Ru2CoNiPt4 (R-3m), at the lattice parameters of Ru2CoNiAl4 / WC / magnetic moment per atom: 0.35 μB per atom
Bi2AuCuS4 (Pm), -1.5% biaxial strain in the (001) plane / DFT-PBEsol / cell volume per atom: 22.0 Å^3/atom
Na2Si2O5 (P4/mmm), +1% equibiaxial strain in (100) / DFT (r2SCAN) / cell volume per atom: 9.5 Å^3/atom [measured: unstrained Na2Si2O5 (P21/c): volume 12.80 Å³/atom (diffraction)]
GeBiSbSe4 (Cm) / optB88-vdW / enthalpy of formation: -0.34 eV/atom